DFT results

At the r2SCAN meta-GGA level, La2H2Se in P-3m1 shows a calculated bandgap of 0.0 eV.
At the HSE06 hybrid DFT level, V2Ca3O8 in C2/c shows a calculated bandgap of 5.2 eV. Experiment gives V2Ca3O8 (R3c) an optical gap of 3.55 eV (powder, UV-vis diffuse reflectance onset).
According to DD-r²SCANH with spin-orbit coupling, matlockite-type PbIF has a calculated bandgap of 2.8 eV.
At the HSE06 hybrid DFT level, InOF in Fddd shows a calculated bandgap of 3.2 eV.